{"formula": "Ge2N8Si3Sn", "sg": "Imm2, no. 44", "case": "neutral N vacancy (next to 2 Ge and 2 Si), 28-atom cell, chemical potentials of the pure elements", "xc": "PET-OMat-S+D3(BJ) (machine-learned potential)", "defect formation energy [eV]": 3.36}
{"formula": "wurtzite-stannite CZGS", "sg": "Pmn2_1, no. 31", "xc": "PET-OMAD-S (machine-learned potential)", "volume [Å³/atom]": 18.2}
{"formula": "ClH2O2Yb", "sg": "P2_1/m, no. 11", "case": "Hf on the Yb site, 25% Hf doping", "xc": "r²SCAN+rVV10", "density of states within about 0.4 eV of the Fermi level [states/eV per atom]": 1.791}
{"formula": "AuIn2Pd2", "sg": "P4/mbm, no. 127", "case": "(100) surface, 3.7 Å thick", "xc": "DFT-PBEsol", "density of states within about 0.2 eV of the Fermi level [states/eV per atom]": 0.699}
{"formula": "GeSi11Sn2", "sg": "Cm, no. 8", "case": "Pb on the Sn site (site 1 of 2), substituted fraction x = 1/6", "xc": "DFT-HSE06", "remark": "doubtful: it includes the strain energy of another functional's geometry", "substitution energy [eV]": 0.78}
{"formula": "delafossite AgInO2", "sg": "R-3m", "xc": "DFT-PBEsol", "volume [Å³/atom]": 14.6, "measured": "volume = 14.63 Å³/atom (diffraction)"}
{"formula": "Mo4Se10W", "sg": "Cm, no. 8", "case": "nanosheet, 1 layer thick", "xc": "PET-OMat-S+D3(BJ) (machine-learned potential)", "energy of formation [eV/atom]": -0.55}
{"formula": "GaO6Sc3", "sg": "R-3, no. 148", "case": "Sn on the Ga site (site 1 of 2), substituted fraction x = 1/4", "xc": "DFT-HSE06", "calculated widest gap near the Fermi level [eV]": 6.165, "calculated gap between filled and empty levels [eV]": 0.000}
{"formula": "AlFe3GaRe3", "sg": "Fmmm, no. 69", "xc": "DFT-r2SCAN", "density of states within about 0.4 eV of the Fermi level [states/eV per atom]": 0.675, "spin polarisation near the Fermi level [%]": -9.88, "largest spin moment on one atom [μB]": 2.857}
{"formula": "CdHgO2", "sg": "Pmmn, no. 59", "xc": "mBEEF", "remark": "doubtful: it includes the strain energy of another functional's geometry", "energy of mixing from HgO and CdO in the Pnma structure [meV/atom]": 112.6}
{"formula": "lithium niobite (LiNbO2)", "case": "Cd on the Li site, substituted fraction x = 1/8", "xc": "DFT-r2SCAN", "lattice constant a [Å]": 2.920, "lattice constant c [Å]": 10.87, "mean distance from the doped site to its 6 nearest neighbours [Å]": 2.295, "change in volume per atom [%]": 5.363}
{"formula": "La2P4Rh3Zn", "sg": "P-4m2, no. 115", "xc": "HSEsol", "density of states within about 0.4 eV of the Fermi level [states/eV per atom]": 0.278}
{"formula": "CaO6Pb2Pt", "sg": "Cmmm, no. 65", "case": "neutral Ca-on-Pb antisite defect, 30-site supercell", "xc": "DFT-PBEsol", "density of states within about 0.4 eV of the Fermi level [states/eV per atom]": 0.481}
{"formula": "Rh5TiZn2", "sg": "I4/mmm, no. 139", "case": "(100) surface, 7.8 Å thick", "xc": "HSE12", "work function [eV]": 4.73}
{"formula": "Ag4Cu3", "sg": "I4mm", "case": "neutral O interstitial, 35-atom cell, Ag-rich", "xc": "DFT-r2SCAN", "defect formation energy [eV]": -0.58}
{"formula": "CrSe8Sn4", "sg": "R-3m, no. 166", "case": "neutral Se vacancy (3-fold site), 26-site supercell", "xc": "DFT-r2SCAN", "density of states within about 0.4 eV of the Fermi level [states/eV per atom]": 0.249, "spin polarisation near the Fermi level [%]": 28.60, "net spin moment of the cell [μB]": 5.444, "largest spin moment on one atom [μB]": 3.158}
{"formula": "Hf2NbSe2Te4", "sg": "P3m1, no. 156", "case": "neutral Te vacancy (site 4 of 4), 36-atom cell, chemical potentials of the pure elements", "xc": "optB88-vdW", "remark": "doubtful: it includes the strain energy of another functional's geometry", "defect formation energy [eV]": 3.00}
{"formula": "delta-Al3Pd2", "case": "Lu on the Pd site, substituted fraction x = 1/12", "xc": "SOGGA", "substitution energy [eV]": 3.42}
{"formula": "ScMnGe", "sg": "P-62m", "case": "(10-10) surface, 11.3 Å film", "xc": "DFT-PBEsol", "mean distance to the nearest neighbour [Å]": 2.552, "distance between the film's outermost nuclei [Å]": 10.12, "shortest distance between two atoms [Å]": 2.435}
{"formula": "BaIrP2Rh", "sg": "I-4m2, no. 119", "case": "(100) surface, 5.9 Å thick", "xc": "BLYP", "remark": "doubtful: it includes the strain energy of another functional's geometry", "surface energy [J/m2]": 0.63}
{"formula": "ZnInGaSe2Te2", "sg": "C2", "xc": "DFT-HSE06", "mean electron mass [m_e]": 0.16}
{"formula": "CaO (quicklime)", "xc": "DFT-HSE06", "calculated widest gap near the Fermi level [eV]": 5.324, "calculated gap between filled and empty levels [eV]": 5.324, "measured": "band gap = 7.0 eV"}
{"formula": "CdGa2HfO6", "sg": "P-3m1, no. 164", "case": "(10-10) surface, 5.9 Å thick", "xc": "HSEsol", "electron affinity [eV]": 3.72}
{"formula": "FPrS", "sg": "P4/nmm, no. 129", "case": "(100) surface, 5.8 Å thick", "xc": "DFT-HSE06", "ionization energy [eV]": 5.82}
{"formula": "tetragonal perovskite NbO3Sr", "sg": "I4/mcm, no. 140", "case": "neutral interstitial H atom, 30-site supercell", "xc": "MS-B86bl", "density of states within about 0.4 eV of the Fermi level [states/eV per atom]": 0.236}
{"formula": "C7GeSi8", "sg": "F-43m, no. 216", "case": "neutral C-on-Si antisite defect (4-fold site), 64-site supercell", "xc": "N12-SX", "calculated widest gap near the Fermi level [eV]": 0.238, "calculated gap between filled and empty levels [eV]": 0.238}
{"formula": "Au2GaSr", "sg": "P6_3/mmc, no. 194", "xc": "DFT-r2SCAN", "density of states within about 0.2 eV of the Fermi level [states/eV per atom]": 0.444}
{"formula": "Ag2HgGeSe3Te", "sg": "Cm", "case": "Cd substituting for Ag, 1 in 8", "xc": "mBEEF", "calculated gap between filled and empty levels [eV]": 0.000}
{"formula": "Au3Ba2", "sg": "Cmcm, no. 63", "xc": "PET-OMAD-S (machine-learned potential)", "bulk modulus [GPa]": 39}
{"formula": "GaNbZr", "sg": "P4/nmm, no. 129", "case": "(100) surface, 3.8 Å thick", "xc": "DFT-HSE06", "density of states within about 0.2 eV of the Fermi level [states/eV per atom]": 0.982}
{"formula": "F5HHfK2", "sg": "Amm2, no. 38", "xc": "DFT-PBEsol", "calculated band gap [eV]": 4.95}
{"formula": "Co3La3Sb", "sg": "P6_3/m, no. 176", "xc": "SevenNet-0 (machine-learned potential)", "shear modulus (Hill average) [GPa]": 14.65, "Young's modulus (Hill average) [GPa]": 40.03, "elastic constant C11 [GPa]": 58.52, "elastic constant C12 [GPa]": 42.27, "elastic constant C13 [GPa]": 38.25, "elastic constant C33 [GPa]": 103.2}